First-principles data

Q: What does r²SCAN give for the (100) surface of Li₂CdSiS₄ (I4̄) (t_film = 14.0 Å)?
A: The calculated band gap is 3.2 eV.
As measured, bulk Li2CdSiS4 (orthorhombic, Pmn21) has a band gap of 3.76 eV.

Q: What does HSE give for the (100) surface of ordered Hf₀.₈Ti₀.₂C (I4/m) (t_film = 14.4 Å)?
A: The calculated band gap is 0.0 eV.

Task: estimate the HSE result for a (110) film of HfFeRhAl (about 9 Å thick, with Ga for the outermost Al).
Answer: calculated band gap 0.0 eV

Q: What does HISS give for the (112̄0) surface of CoCu₃Al₆ (P3m1) (t_film = 4.1 Å)?
A: The calculated band gap is 0.0 eV.

Task: estimate the HSE result for Ta8Nb (I4/mmm).
Answer: calculated band gap 0.0 eV

Task: estimate the HSE result for the (100) surface of PtTe₅ (Cmmm) (t_film = 4.1 Å).
Answer: calculated band gap 0.0 eV

Task: estimate the HSE result for the (0001) surface of HfPd₃ (R3̄m) (t_film = 11.5 Å).
Answer: calculated band gap 0.0 eV

Q: What does HISS give for the (110) surface of W₄Cr₅ (I4/mmm) (t_film = 12.6 Å)?
A: The calculated band gap is 0.0 eV.

Task: estimate the GGA-PBEsol result for the (100) surface of MgHg₄SeTe₄ (Imm2) (t_film = 4.6 Å).
Answer: calculated band gap 1.3 eV

Task: estimate the GW (G₀W₀@PBE) result for ordered Sr₀.₂₅Ca₀.₇₅Se (Pm3̄m).
Answer: calculated band gap 3.5 eV

Q: What does HSE12s give for the (100) surface of HfAu₅ (C2/m) (t_film = 4.4 Å)?
A: The calculated band gap is 0.0 eV.

Task: estimate the HSE result for NiAs-type ScTe (P6₃/mmc).
Answer: calculated band gap 0.0 eV

Q: What does HISS give for the (100) surface of Na₃CoO₂ (P4₂/mnm) (t_film = 4.6 Å)?
A: The calculated band gap is 2.3 eV.

Task: estimate the MVS result for Au₃In₃Sn (R3̄).
Answer: calculated band gap 0.0 eV

Q: What does GGA-PBEsol give for the (111) surface of Hf₃Si (Pm3̄m) (t_film = 9.7 Å)?
A: The calculated band gap is 0.0 eV.

Q: What does GGA-PBEsol give for the (100) surface of Sc2Zn (I4/mmm) (9.8 Å film)?
A: The calculated band gap is 0.0 eV.

Q: What does MS-PBEl give for the (101) surface of Sr₂CaAu₂ (P4/mbm) (t_film = 11.8 Å)?
A: The calculated band gap is 0.0 eV.

Q: What does HSE give for the (112̄0) surface of Mg₂Pb₃S₃Se₂ (R3m) (t_film = 4.0 Å)?
A: The calculated band gap is 3.1 eV.

Q: What does GGA-PBEsol give for the (100) surface of BiMnO3 (Pnma) (5.6 Å film)?
A: The calculated band gap is 0.3 eV.
In the lab, bulk BiMnO3 (monoclinic distorted perovskite, C2/c) shows a band gap of 0.9 eV (powder, soft X-ray emission and absorption).

Task: estimate the HSE result for the (110) surface of Y₂AgSe (Cmcm) (t_film = 7.8 Å).
Answer: calculated band gap 0.0 eV

Task: estimate the optB88-vdW result for the (101̄0) surface of Y₂Rh₃Si (P6₃/mmc) (t_film = 14.2 Å).
Answer: calculated band gap 0.0 eV

Q: What does OFR2 give for ordered Mg₀.₅Zn₀.₅Sc (P4/mmm)?
A: The calculated band gap is 0.0 eV.

Q: What does HISS give for GeSbTe (Pnna)?
A: The calculated band gap is 1.3 eV.

Task: estimate the r²SCAN+D3(BJ) result for the (100) surface of Cs₂HgSnTe₄ (I4̄2m) (t_film = 9.0 Å).
Answer: calculated band gap 1.5 eV

Task: estimate the HSE result for a slab model of the (100) surface of Mg₄Pt₂Ga₃ (≈14-Å-thick layer with the outermost Mg substituted by In, indices in the ordered crystal's lattice basis).
Answer: calculated band gap 0.0 eV

Q: What does HSE give for Sc₈As₃PSe₄ (R3̄m)?
A: The calculated band gap is 0.0 eV.

Q: What does r²SCAN give for the (10-10) surface of Sc3Cu3SiGe2 (P-62m) (16.7 Å film)?
A: The calculated band gap is 0.0 eV.

Task: estimate the BEEF-vdW result for the (112̄0) surface of TiCo₂P₂ (P3̄m1) (t_film = 5.4 Å).
Answer: calculated band gap 0.0 eV

Q: What does DFT-LDA give for TiIn₃ (I4/mmm)?
A: The calculated band gap is 0.0 eV.

Q: What does GGA-PBEsol give for the (100) surface of ordered Rb₀.₅Li₀.₅Cl (P4/nmm) (t_film = 4.7 Å)?
A: The calculated band gap is 5.1 eV.

Q: What does HSE give for Mn2Co3NiAu2N (Fmm2)?
A: The calculated band gap is 0.0 eV.

Task: estimate the DFT-LDA result for the (101) surface of Ag₉Cu (P4/mmm) (t_film = 11.3 Å).
Answer: calculated band gap 0.0 eV